Calculated properties

hybrid DFT (HSE06) run on Ir4Sb3SnSr2 (space group C222), P dopant on a Sb site (5-fold site), sublattice concentration 1/9 (remark: doubtful: it includes the strain energy of another functional's geometry) finished: energy of substitution = -0.24 eV
SevenNet-l3i5 (machine-learned potential) run on Bi2CaMn2 (space group P21/m) (remark: not the ground state) finished: bulk elastic modulus = 23 GPa [measured: Bi2CaMn2 (trigonal La2O3-type, P-3m1): bulk modulus 38.6 GPa (single crystal, 296 K, single-crystal XRD compression curve)]
MACE-MPA-0 (machine-learned potential) run on Rh3TaTi2(110) slab (space group P4/mmm), 6.2 Å thin film finished: E_surf = 2.11 J/m^2
PET-MAD-S 1.6 (machine-learned potential) run on Nb4Mo3WB4 (space group Cm) finished: bulk elastic modulus = 215 GPa
DFT-PBEsol run on KRhTe2(11-20) slab (space group R3m), 10.2 Å thin film finished: E_surf = 0.58 J/m^2
PET-OMat-S (machine-learned potential) run on Ag2BiIn4SbTe4 (space group C222) finished: bulk elastic modulus = 34 GPa
BEEF-vdW run on CuInLa(10-10) slab (space group P-62m), 19.3 Å thin film finished: workfunction = 3.06 eV
WC run on Cs2H2SSe (space group P1), neutral vacant H site (next to 1 S), supercell size: 36 atoms, reference: pure elements (remark: doubtful: it includes the strain energy of another functional's geometry) finished: formation energy = 1.41 eV
SevenNet-0+D3(BJ) (machine-learned potential) run on FH3K4 (space group I4/mmm) finished: average volume per atom = 20.7 Å^3/atom
r2SCAN+SOC run on Ru2VZn (space group P4/mmm), Hf dopant on a vanadium site, x_Hf = 12.5% finished: density of states within about 0.4 eV of the Fermi energy = 0.691 states/eV per atom
DFT-PBEsol run on GaRhSe3, neutral vacant Se site (next to 1 Ga and 3 Rh) in a sheet, supercell size: 20 atoms, reference: pure elements finished: formation energy = 2.41 eV
DFT-PBEsol run on IrNbSr (space group P4/nmm), Zr dopant on a Nb site, sublattice concentration 1/8 finished: density of states within about 0.4 eV of the Fermi energy = 0.822 states/eV per atom
DFT (r2SCAN) run on C8MoNb2Ta5 (space group C2/m), Ti dopant on a Ta site (site 1 of 4), sublattice concentration 1/10 finished: density of states within about 0.4 eV of the Fermi energy = 0.319 states/eV per atom
DFT-PBEsol run on HfSnPt2Se8 (space group P2/m) finished: computed largest energy gap near the Fermi level = 0.270 eV, computed E_gap (HOMO-LUMO) = 0.270 eV
r2SCAN+D3(BJ)-ATM run on F6LiTc (space group Fm-3m), neutral Tc antisite on the Li site, supercell size: 32 atoms, reference: pure elements finished: formation energy = 3.78 eV
HISS run on Ba2TiRuO6 (space group I4/mmm), neutral O interstitial, 30-atom cell finished: net μ_spin per cell = 6 μ_B, highest spin magnetic moment among all atomic sites = 1.342 μ_B